Compound	Space group	Case	Theory	Calculated minimum direct energy gap [eV]	lab value
Cu2InGaO4	P-3m1	-	revPBE	0.894	-
tetragonal Ga$_2$PN	P$\bar{4}$m2, #115	-	HSE06 hybrid DFT	0.308	-
orthorhombic lithium carbide (LiC)	Immm, #71	under biaxial strain of +1.2% in the (001) plane	HSE06@PBE	4.641	-
cubic perovskite PZO	-	-	mBJ	3.462	-
CdZn3S4	P3m1	+6.75% shear strain between [0001] and [11-20]	HSE06@PBE	2.453	Cd0.25Zn0.75S (alloy, P63mc): band gap = 3.2 eV (film, optical absorption)
rhombohedral Cd$_3$ZnSeTe$_3$	R3m, #160	under 1.5 GPa	HSE06 hybrid DFT	1.294	-
orthorhombic AlB$_3$N$_4$	Pmm2, #25	under 1 GPa	GFN1-xTB (tight binding)	1.337	-
monoclinic Al$_2$PAs	Cm, #8	-	HSE06 hybrid DFT	2.226	-